Simulation summary

When Ta3TiW2C3 (space group P3m1) is calculated with DFT (LDA), the calculated bandgap is 0.00 eV.
When C10H22Cl4Se2Sn (space group C2/c) (at 0.5 GPa) is calculated with HSE06+D3, the average volume per atom is 11.1 Å^3/atom. As measured, C10H22Cl4Se2Sn (C2/c) at ambient pressure has a volume of 11.67 Å³/atom (120 K, diffraction).
We ran SevenNet-0 (machine-learned potential) on hexagonal VCu3 (space group P63/mmc) and found that its arithmetic mean of the Voigt and Reuss shear moduli is 54.23 GPa, its E_VRH is 145.6 GPa, its VRH Poisson's ratio is 0.342, its longitudinal wave velocity of the polycrystalline aggregate is 5.221 km s⁻¹, its transverse sound velocity vt of the polycrystalline aggregate is 2.559 km s⁻¹ and its θD^el is 372.6 K.
When CuCo (space group Pmma) is calculated with DFT-HSE06 (remark: doubtful), the formation energy per atom is 0.00 eV atom⁻¹.
When B2 TiPd (space group Pm-3m) is calculated with DFT-HSE06, the average volume per atom is 15.7 Å^3/atom. As measured, it has a volume of 16.08 Å³/atom (diffraction).
When tetragonal ZrNiGe4 (space group P4/mmm) (-2% equibiaxial strain in (001)) is calculated with MACE-MPA-0 (machine-learned potential) (remark: doubtful: it relaxed to a cell whose proportions differ from the given one's by over 8%), the average volume per atom is 18.4 Å^3/atom.
When orthorhombic TaSe2 (tantalum diselenide) (space group Fmm2) (+1% equibiaxial strain in (010)) is calculated with optB88-vdW, the DOS within ~0.2 eV of EF is 0.866 states/eV per atom, the Fermi velocity averaged over the Fermi surface is 2.427 10⁵ m/s, the total energy per atom referenced to zero strain is 2.919 meV per atom and the average of the two in-plane principal stresses (tension taken as positive) is 1.938 GPa.
When orthorhombic Cu2CdZrTe4 (space group Aem2) is calculated with PET-MAD-S 1.6 (machine-learned potential), the lowest optical-branch frequency at the BZ center (negative for an imaginary mode) is 23.63 cm⁻¹.